crystal, symmetry, functional, remark, computed band gap [eV], experiment
orthorhombic Sr4As3, "Pbam, no. 55", HSE06, -, 1.19, -
MgSnP2, I-42d, HSE06, -, 2.11, -
tetragonal ordered Al2CTe0.125S0.875, "I-4, no. 82", DD-RSH-CAM with spin-orbit coupling, -, 2.25, -
orthorhombic Tm2TiO5, "Pnma, no. 62", an optimally tuned hybrid, 4f levels left out, 6.10, -
triclinic FeAl8Si7O28, "P1, no. 1", HSE06, -, 2.23, -
Pr2Zr2O7, Fd-3m, HSE06, 4f levels left out, 5.35, -
monoclinic Ag16Hg7MnSn8Se8S24, "Cm, no. 8", HSE06, -, 0.87, -
cubic Ba2HoTaO6, "Fm-3m, no. 225", an optimally tuned hybrid, 4f levels left out, 5.66, -
monoclinic GaV3O9, "C2/c, no. 15", HSE06, -, 4.11, -
rock-salt LaSb, Fm-3m, LDA, -, 0.00, "band gap = 0 eV (NaCl type, a metal, no gap)"
orthorhombic CaAgAsO4, "Pnma, no. 62", G0W0 with spin-orbit coupling, -, 4.09, -
tetragonal Ag8Ta3Nb4SbO24, "I4/mmm, no. 139", HSE06, -, 2.83, -
orthorhombic Zn4Si2O7(OH)2·H2O, "Imm2, no. 44", DD-r2SCANH with spin-orbit coupling, -, 7.53, -
monoclinic TmV3O9, "C2/c, no. 15", r2SCAN, 4f levels left out, 3.12, -
Ba16Zr12Ti3GeO48, Fm-3m, r2SCANh, -, 4.02, -
rhombohedral CaSn3Te4, "R-3m, no. 166", HSE06, -, 0.68, -
rhombohedral TlBi16Sc15O48, "R3, no. 146", r2SCAN, -, 3.07, -
tetragonal Nd2Bi, "I4/mmm, no. 139", r2SCAN+rVV10, 4f levels left out, 0.00, -
trigonal Tl3V5O14, "P31m, no. 157", HSE06, -, 2.92, -
grumiplucite (Bi2HgS4), C2/m, HSE06, -, 1.70, "band gap = 1.41 eV (powder, diffuse reflectance)"
cation-ordered rock-salt Li3NbO4, -, r2SCAN, -, 4.48, -
LiGeSbTe3, P1, r2SCAN+rVV10, -, 0.23, -
orthorhombic Ca2SnO4, "Pbam, no. 55", HSE06, -, 4.50, band gap = 5.05 eV
cubic W, "Im-3m, no. 229", r2SCAN, -, 0.00, "band gap = 0 eV (a metal, no gap)"